Simulation summary

Q: What does GAM give for BeTe (F-43m)?
A: The computed electronic band gap is 2.18 eV.
In experiments on it, the band gap is 2.7 eV (zincblende).